Computed values

1. Sr3LaY3O9 (R3, No. 146): LDA cell volume per atom 16.0 Å³ per atom
2. SbGa3Se4Te2 (Cm, No. 8): PET-MAD-S 1.6+D3(BJ) (machine-learned potential) cell volume per atom 28.7 Å³ per atom
3. MgSnP2 (I-42d, No. 122): PET-OMAD-S (machine-learned potential) cell volume per atom 24.8 Å³ per atom
4. Mg4Ta2O9 (P63/m, No. 176): SevenNet-l3i5 (machine-learned potential) cell volume per atom 11.5 Å³ per atom [observed: Mg4Ta2O9 (P-3c1): volume = 10.82 Å³/atom (diffraction)]